the Si adatom on NbSi₂(101̄2) (C40 phase, Si-terminated) (unreconstructed, termination with the lowest surface energy) was studied in PBEsol (remark: not checked against measurements; this ideal face wouldn't be stable in equilibrium), where its effective formation energy E_f,eff at T = 300 °C, referenced to the stoichiometric bulk equals 0.00 eV. Within HSE06, a F interstitial in monoclinic InGaZnO₄ (P2/m) (ordered cations, spin moment of 2 μB in the +1 charge state and 1 μB in the 0 charge state, with the 0 state in a metastable geometry) (remark: the same atoms are lower as another defect; from an extrapolated curve; such values missed their lab check) is found to have a lattice relaxation energy in charge state +1, starting from the relaxed structure of charge state 0 of 1.21 eV and a Huang–Rhys factor S for relaxation in charge state +1 from the geometry of charge state 0 of 45. HfO₂ (polar orthorhombic, No. 29) doped with Al and Nb on 3.12% and 3.12% of the cation sites respectively (zero pressure, single Hf₃₀AlNbO₆₄ SQS realization, uniform (no nucleation or domain walls) switching through the tetragonal phase) was studied in HSE06 on r²SCAN+rVV10 geometries (remark: not checked against measurements; the tetragonal structure is distorted), where its ferroelectric switching energy barrier equals 55.8 meV per formula unit. Within B2GP-PLYP-D3(BJ)//ωB97X-D3(BJ), H atom loss from gaseous AsHF₂ to form AsF₂ (remark: not checked against measurements) is found to have a bond dissociation energy at 0 K of 2.76 eV. orthorhombic TaBr₅ (Pnma) was studied in rev-vdW-DF2, where its V/N equals 32 A^3/atom. Experiment gives TaBr5 (C2/m) a volume of 31.43 Å³/atom (293 K, diffraction). An ordered monolayer of the aminosilane C10H17NSi (O-H* + R-SiMe2(NMe2) → O-SiMe2R* + HNMe2, R = phenyl) on hydroxylated α-cristobalite SiO₂(101) with 4.9 OH/nm² as single silanols (grafting density 2.45 molecules/nm², 2 per simulation cell) was studied in rev-vdW-DF2 (remark: this kind of calculation missed its lab check), where its adlayer thickness from the outermost atom of the uncoated surface to that of the adsorbates, disregarding hydrogen equals 4.8 Å. Within PBEsol on HSE06 geometries, La on Zr's site in monoclinic ZrO2 (P21/c) (charge +1, spin 1, about C1 symmetry, nucleus: Zr with 7 O at 2.05 to 2.21 Å, 2.05 Å from the atom with the most spin) (remark: a lower, rearranged state exists) is found to have a quadrupolar coupling constant of ⁹¹Zr of 14.5 MHz and a local spin population from Voronoi analysis of -0.016 electrons. Within transition-state theory on optB88-vdW//r²SCAN+rVV10, tetrakis(dimethylamido)hafnium adsorbed on a full inhibitor layer of bis(dimethylamino)dimethylsilane (bound by SiMe2(NMe2)2 → SiC4H12N* + C2H6N*; 1.3 per nm²), less one molecule per cell, on bare TiSi₂ (C54) (001) (cell footprint 1.57 nm², gas pressure set to 10 Pa) (remark: not checked against measurements; the slab has a lower form; with estimated vibrations) is found to have a log10 of the equilibrium fractional coverage by the intact molecule at 250 °C, ignoring reactions of 0.0. Within ωB97M-V//ωB97X-D3(BJ), Cl atom loss from gaseous SeCl(SH) to form Se(SH) (remark: not checked against measurements) is found to have a bond dissociation energy at 0 K of 2.39 eV. Within rev-vdW-DF2//r²SCAN+rVV10, the reaction N-SiH2I* + N → N-SiHI* + NH (hydrogen abstraction by a radical; following N-H* + SiH2I2 → N-SiH2I* + HI; the grafted Si is bonded to one NH of the surface) on (0001) face of β-Si₃N₄ bearing 6.0 NH₂ and 6.0 NH per 100 Å² (simulation box cross-sectional area: 1.50 nm2) (remark: not checked against measurements) is found to have a ΔE‡ relative to the adsorbed reactants of 0.21 eV, an E_TS relative to the separated reactants of 0.08 eV, a reverse activation energy relative to the adsorbed products of 0.22 eV and an overall energy barrier including desorption (largest rise from any state to a subsequent one) of 0.22 eV. Interstitial O adjacent to interstitial O in alpha-Al₂O₃ (in the q = -2 charge state) was studied in r²SCAN (remark: such values missed their lab check), where its initial-state ΔBE(O 1s) vs. defect-free crystal (single atom at r = 3.1 Å from defect center) equals -1.01 eV, its initial-state ΔBE(O 1s) vs. defect-free crystal (single atom at r = 3.2 Å from defect center) equals -1.72 eV, its initial-state ΔBE(O 1s) vs. defect-free crystal (single atom at r = 3.4 Å from defect center) equals -2.12 eV and its initial-state ΔBE(O 1s) vs. defect-free crystal (single atom at r = 3.8 Å from defect center) equals -1.13 eV. SOCl₂ adsorbed on silicon (100)-(2×1) with one OH and one H on every dimer, the OH groups lined up on the same side of the row (coverage 0.85 per nm², reacted: split into SCl2 (unbound) and O (on Si), 1 S-O bond opened) was studied in rev-vdW-DF2//r²SCAN+rVV10 (remark: not checked against measurements; other products may be lower), where its reactive chemisorption energy, gas-phase reference (negative = exothermic) equals -2.53 eV.